{"formula": "δ-lithium aluminate", "xc": "HSE06", "ΔH_f [eV per atom]": -2.80, "measured": "LiAlO2 (P41212): formation enthalpy -1190 kJ/mol (298 K, Kubaschewski's thermochemical tables)"}
{"formula": "CuNaTe", "sg": "P4/nmm", "xc": "HSE06", "ΔH_f [eV per atom]": -0.66}
{"formula": "Ba2CaLaBi3", "sg": "P213", "xc": "r2SCAN", "ΔH_f [eV per atom]": -1.17}
{"formula": "PdSc2N2", "sg": "I4/mmm", "xc": "r2SCAN", "ΔH_f [eV per atom]": -1.66}
{"formula": "Ge₃Ra₅", "sg": "I4/mcm", "xc": "r2SCAN", "ΔH_f [eV per atom]": -0.47}
{"formula": "Na₃PbSb₃Te₇", "sg": "R3", "xc": "r2SCAN+rVV10", "ΔH_f [eV per atom]": -0.52}
{"formula": "Ta2O3F4", "sg": "Cmcm", "xc": "HSE06", "ΔH_f [eV per atom]": -3.22}
{"formula": "Tc5Si3", "sg": "Pbam", "xc": "r2SCAN", "ΔH_f [eV per atom]": -0.27}